First-principles data

Crystal, Symmetry, Case, measured, Functional, Remark, Result
orthorhombic NbW₃C₂N₂, #25, -, -, r2SCAN meta-GGA, -, density of electronic states g(E) within roughly 0.2 eV on either side of the Fermi level 0.218 states/eV per atom
orthorhombic Co₅Pd, #38, -, -, AM05, -, density of electronic states g(E) within roughly 0.4 eV on either side of the Fermi level 0.961 states/eV per atom; DOS spin polarization near E_F -57.78 %; highest spin magnetic moment among all atomic sites 1.711 Bohr magnetons
rhombohedral WO₂, #160, -, -, DFT-LDA, -, calculated direct band gap 1.510 eV
Sb2GaPAs2, Imm2, -, -, DFT (PBE), -, density of electronic states g(E) within roughly 0.2 eV on either side of the Fermi level 0.264 states/eV per atom
Bi8Te9, R-3m, "+2.25% biaxial strain in the (0001) plane, other dimensions held", -, PET-MAD-S 1.6+D3(BJ) (machine-learned potential), -, strain energy E_s 7.915 meV atom⁻¹; direction-averaged in-plane stress σ_ip (positive for tension) 1.532 GPa
cubic perovskite KNbO₃, -, +2.25% isotropic strain within the (001) plane, -, GW (G0W0@PBEsol), -, calculated direct band gap 3.132 eV
monoclinic W₃NbSi₈, #10, -, -, MS2, -, density of electronic states g(E) within roughly 0.4 eV on either side of the Fermi level 0.225 states/eV per atom
monoclinic Mg₂Sn₃O₈, #12, -, -, DFT-LDA, -, E_f -2.10 eV per atom
orthorhombic Nb₃WS₈, #44, -, -, PBE+D3(BJ), -, E_f -1.10 eV per atom
SnSSe, R3m, on the lattice of WSSe, -, rev-vdW-DF2, -, density of electronic states g(E) within roughly 0.2 eV on either side of the Fermi level 0.640 states/eV per atom; mean carrier speed at the Fermi energy 6.713 10⁵ m/s
tetragonal NiFe, #129, -2% isotropic strain within the (110) plane, -, PET-OMat-S (machine-learned potential), -, strain energy E_s 3.394 meV atom⁻¹; direction-averaged in-plane stress σ_ip (positive for tension) -2.663 GPa
trigonal HfTiSe₂Te₂, #156, -, -, SCAN, -, density of electronic states g(E) within roughly 0.2 eV on either side of the Fermi level 0.279 states/eV per atom
orthorhombic Cd₃F₂Br₂Cl₂, #69, -, -, DFT (PBE), doubtful, harmonic average of the effective mass of holes over crystal directions 2.916 mₑ
tetragonal GaSb, #119, "ε_[110] = -1.5%, uniaxial", -, RPBE, doubtful, strain energy E_s 1.591 meV atom⁻¹
orthorhombic ScHO₂, #36, at 4 gigapascals, -, r²SCAN+D3(BJ), doubtful, CBM effective mass 1.67 mₑ
hexagonal KCaLuH₆, #187, -, -, SevenNet-0 (machine-learned potential), -, lowest ω_opt(Γ) (< 0 if imaginary) -679.9 cm⁻¹
rocksalt ZrC, #225, -, "shear modulus = 164.5 GPa, Young's modulus = 400 GPa (298 K), C11 = 470 GPa (roughly, at room temperature, from phonon dispersion curves), C12 = 100 GPa (rock salt (B1))", DFT (PBE), -, density of electronic states g(E) within roughly 0.2 eV on either side of the Fermi level 0.154 states/eV per atom; mean carrier speed at the Fermi energy 5.577 10⁵ m/s; VRH shear modulus G 162.5 GPa; modulus of elasticity (Hill average) 392.2 GPa; elastic stiffness coefficient c11 461.5 GPa; elastic stiffness coefficient c12 103.8 GPa
tetragonal W₃MoO₁₂, #123, at 3 gigapascals, -, DFT-LDA, -, unit-cell edge length a 7.542 Å; c 3.771 Å; ρ 6.498 g/cc; mean nearest-neighbour (NN) spacing 1.884 Å; d_min(Mo–first shell) 1.879 Å; distance from Mo to its farthest first-shell neighbor 1.886 Å
tetragonal Eu₂CuHg₈, #123, -, -, PBE+U, -, V/N 26.7 Å3/atom
orthorhombic Sb₂Te₃, #62, "ε_[001] = -1.2%, uniaxial", -, HSE06@PBE, -, calculated direct band gap 0.739 eV
cubic Sr₂CaMoO₆, #225, at 4 gigapascals, Sr2CaMoO6 (P21/c) at ambient pressure: volume = 13.79 Å³/atom (diffraction), DFT (PBEsol), -, V/N 13.5 Å3/atom
monoclinic PbZn₃Se₂Te₂, #8, -2.4% isotropic strain within the (010) plane, -, DFT (PBEsol), -, unit-cell edge length a 15.12 Å; cell length b 4.262 Å; c 7.059 Å; ρ 6.296 g/cc; mean nearest-neighbour (NN) spacing 2.538 Å; d_min(Se–first shell) 2.408 Å
Zn₂NBr, -, "atomically thin sheet, ε_biax = +2% in plane", -, PBEsol+SOC, -, calculated direct band gap 0.602 eV
tetragonal Ge₅SiN₈, #82, +1% isotropic strain within the (001) plane, -, r2SCAN meta-GGA, doubtful, harmonic average of the effective mass of holes over crystal directions 1.472 mₑ
InGaSbAs3, P3m1, -, -, DFT (PBE), -, E_f -0.02 eV per atom
YFe3, R-3m, +1.5% uniaxial strain along [0001], -, r2SCAN meta-GGA, -, V/N 15.9 Å3/atom
cubic Sn₃N₄, #220, -, -, PBE+D3, doubtful: it includes the strain energy of another functional's geometry, relative energy vs. the P31c polymorph -1.85 meV atom⁻¹
RuNb3O8, R-3, -, -, vdW-DF2, "doubtful: the average over energy may be far from the value at the Fermi level itself, and can even change the other way", density of electronic states g(E) within roughly 0.4 eV on either side of the Fermi level 0.661 states/eV per atom
TaWTe₄, -, "atomically thin sheet, ε_biax = -1% in plane", -, DFT (PBEsol), -, density of electronic states g(E) within roughly 0.2 eV on either side of the Fermi level 0.665 states/eV per atom; strain energy E_s 2.321 meV atom⁻¹; mean in-plane stress (σ_xx + σ_yy)/2 (negative in compression) -1.025 N/m
RhPt, R-3m, -, -, RPBE, -, density of electronic states g(E) within roughly 0.2 eV on either side of the Fermi level 1.867 states/eV per atom; mean carrier speed at the Fermi energy 3.924 10⁵ m/s
orthorhombic WMoO₆, #51, strained +1.2% in shear between [100] and [001], -, DFT (PBE), -, mean nearest-neighbour (NN) spacing 1.822 Å; d_min(W–first shell) 1.760 Å; distance from W to its farthest first-shell neighbor 1.913 Å
bct Sn, #139, -, volume = 29.51 Å³/atom (diffraction), PET-OMAD-S (machine-learned potential), -, V/N 26.2 Å3/atom